DFT results

compound; symmetry; functional; static dielectric constant ε_0; observed
perovskite KMgF3; Pm-3m, No. 221; r²SCAN; 6.2; static permittivity 5.39 (single crystal, infrared reflectivity at room temperature)
SnGe2Se3; P3m1, No. 156; r²SCAN and r²SCAN+rVV10; 90.1; -
SrNi2(AsO4)2; R-3, No. 148; r²SCAN+U and HSE06; 14.9; -
Rb2NaMoF6; Fm-3m, No. 225; r²SCAN+U and HSE06; 6.3; -
Ca2Ge3O8; C2/m, No. 12; r²SCAN; 10.2; -
Ba2CoGe2O7; P-421m; r²SCAN+U and HSE06; 8.8; static permittivity 8 (along c, low-temperature THz transmission)
EuHBr; P4/nmm; r²SCAN and HSE06; 9.5; -
MnGa2Te3S; P1, No. 1; r²SCAN+rVV10 and PBEsol+U; 11.6; -
Ba2LaSbO6; R-3, No. 148; r²SCAN; 22.4; static permittivity 15.8 (polycrystal, resonant modes of a filled microwave cavity)
SnGe3O8; Immm; r²SCAN; 14.6; -
BaAgCuS2; Cmme, No. 67; r²SCAN; 19.4; -
Sr2CoMoO6; P-1, No. 2; r²SCAN+U and HSE06; 24.4; -
wurtz-kesterite Cu2ZnSiS4; -; r²SCAN; 8.8; -
Mg(XeF2)2(AsF6)2; Pbam, No. 55; r²SCAN and r²SCAN+rVV10; 4.1; -
Ag2CdSiSe4; I-42m, No. 121; r²SCAN and r²SCAN+rVV10; 10.2; -
CrSbS4; C2/m, No. 12; r²SCAN+rVV10 and PBEsol+U; 14.4; -